{"compound": "IrCr₂O₆", "space_group": "#136", "method": "PBE+U", "formation enthalpy [eV per atom]": -1.8}
{"compound": "lanthanum orthoantimonate", "space_group": "#36", "method": "SevenNet-l3i5 (machine-learned potential)", "bulk elastic modulus [GPa]": 126}
{"compound": "wurtzite aluminium phosphide", "observed": "AlP (F-43m): band gap 2.45 eV (300 K, indirect absorption edge)", "method": "GW (G0W0@LDA)", "calculated VBM–CBM gap [eV]": 2.8}
{"compound": "PtNi₄", "space_group": "#166", "system": "-2% biaxial strain in the (0001) plane", "method": "rVV10", "calculated VBM–CBM gap [eV]": 0.0}
{"compound": "manganese diboride", "space_group": "#191", "observed": "a = 3.007, c = 3.037 Å (diffraction), density 5.3 g/cm³ (hexagonal, 298 K)", "method": "DFT (PBEsol)", "cell parameter a [Å]": 2.988, "lattice parameter c [Å]": 2.884, "density ρ [g cm⁻³]": 5.703, "mean NN distance [Å]": 1.899, "shortest Mn–neighbor distance in the first coordination shell [Å]": 2.248, "maximum first-shell bond length around manganese [Å]": 2.248}
{"compound": "ordered Ta₀.₅Nb₀.₅N", "space_group": "#12", "system": "-1.5% biaxial strain in the (001) plane", "method": "rSCAN", "density of states N(E) averaged over approximately EF ± 0.2 eV [states/eV per atom]": 0.160}
{"compound": "Pb₂GeS₃", "space_group": "#156", "method": "MACE-MPA-0 (machine-learned potential)", "cell volume per atom [Å3/atom]": 25}
{"compound": "Pd₅NiGe₃", "space_group": "#38", "system": "-0.8% biaxial strain in the (001) plane", "method": "DFT (PBEsol)", "cell volume per atom [Å3/atom]": 14}
{"compound": "HgMn₄V₃O₁₂", "space_group": "#148", "method": "PBE+U", "largest on-site spin moment [μ_B]": 4.530}
{"compound": "Sr₄As₂O", "space_group": "#139", "method": "WC", "CBM effective mass [m0]": 0.25}
{"compound": "Mn₅Si₃", "space_group": "#193", "observed": "volume 12.38 Å³/atom (diffraction)", "method": "DFT (PBE)", "cell volume per atom [Å3/atom]": 11}
{"compound": "TaSbO₅", "space_group": "#63", "system": "at 4.5 GPa", "method": "HSE06@PBE", "calculated VBM–CBM gap [eV]": 3.6}
{"compound": "Sc₂InAlN₄", "space_group": "#47", "system": "at 10 GPa", "method": "DFT-LDA", "cell volume per atom [Å3/atom]": 10}
{"compound": "PrMnCo", "space_group": "#46", "method": "DFT (PBE)", "cell volume per atom [Å3/atom]": 16}
{"compound": "Fe₂Pt₃Pd₃", "space_group": "#99", "system": "-2.25% biaxial strain in the (001) plane", "method": "DFT-LDA", "density of states N(E) averaged over approximately EF ± 0.2 eV [states/eV per atom]": 1.196, "spin polarisation near the Fermi level [%]": -40.09, "largest on-site spin moment [μ_B]": 3.207}
{"compound": "spinel MgRh₂O₄", "method": "DFT (PBE)", "bulk elastic modulus [GPa]": 165}
{"compound": "CdSn₅O₆", "space_group": "#99", "method": "DFT-LDA", "calculated VBM–CBM gap [eV]": 0.2}
{"compound": "L10 IrV", "space_group": "P4/mmm", "observed": "a = 2.74, c = 3.68 Å (tetragonally distorted CsCl type)", "method": "DFT (PBEsol)", "density ρ [g cm⁻³]": 14.99, "mean NN distance [Å]": 2.647, "cell parameter a [Å]": 2.722, "lattice parameter c [Å]": 3.634, "average nearest-neighbor distance at the 12-coordinate V site [Å]": 2.672}
{"compound": "K4SbTaO6", "space_group": "P3", "system": "-4.5% uniaxial strain along [0001]", "method": "DFT (PBE)", "calculated VBM–CBM gap [eV]": 3.2}
{"compound": "Al₃PAsBi", "space_group": "#44", "method": "DFT-LDA", "formation enthalpy [eV per atom]": -0.3}
{"compound": "MgGaAlO₄", "space_group": "#74", "system": "-2% biaxial strain in the (001) plane", "method": "PET-OMAD-S (machine-learned potential)", "E(ε) − E(0) [meV/atom]": 5.611, "average in-plane stress (σxx + σyy)/2 (tensile > 0) [GPa]": -4.644}
{"compound": "CaFCl", "space_group": "#194", "system": "+2% biaxial strain in the (11-20) plane", "method": "r2SCAN meta-GGA", "remark": "without LO-TO splitting", "highest phonon wavenumber at q = 0 (without LO–TO splitting) [cm^-1]": 346}
{"compound": "inverse perovskite La₃InN", "system": "+1.2% biaxial strain in the (001) plane", "method": "DFT (PBEsol)", "density of states N(E) averaged over approximately EF ± 0.2 eV [states/eV per atom]": 0.519, "E(ε) − E(0) [meV/atom]": 3.473, "average in-plane stress (σxx + σyy)/2 (tensile > 0) [GPa]": 1.809}
{"compound": "Ir₂NiCuAl₄", "space_group": "#65", "system": "+2.4% uniaxial strain along [010]", "method": "DFT (PBEsol)", "cell volume per atom [Å3/atom]": 13}